{"compound": "Hf6Sn3C4", "space_group": "P63/mmc", "method": "r2SCAN meta-GGA", "crystallographic density D_x [g/cm3]": 11.46, "energy above the convex hull of competing phases [meV/atom]": 44, "cohesive energy [eV atom⁻¹]": 6.86, "density of states at the Fermi level [per eV per atom]": 0.25}
{"compound": "Al2GeO4", "space_group": "No. 40", "method": "r2SCAN meta-GGA", "calculated electronic band gap [eV]": 4.59}
{"compound": "Ba3YBi3", "space_group": "Cmce", "method": "r²SCAN+rVV10", "calculated electronic band gap [eV]": 1.02}
{"compound": "LiGdAg7Hg16Ga7S32", "space_group": "No. 111", "method": "r2SCAN meta-GGA", "remark": "the magnetic order is undecided", "total magnetic moment per atom [μB/atom]": 0.11}
{"compound": "ZnPtV2O8", "space_group": "No. 58", "method": "r²SCAN+U", "volume [Å^3/atom]": 12.2}
{"compound": "FeInGaO4", "space_group": "No. 10", "method": "r²SCAN+U", "total magnetic moment per atom [μB/atom]": 0.00}
{"compound": "CsMg6Ti11Cd3ZnB30", "space_group": "No. 156", "method": "r2SCAN meta-GGA", "volume [Å^3/atom]": 10.6}
{"compound": "α-Sn", "space_group": "Fd-3m", "method": "r2SCAN meta-GGA", "volume [Å^3/atom]": 35.4, "expt.": "volume = 34.19 Å³/atom (diffraction)"}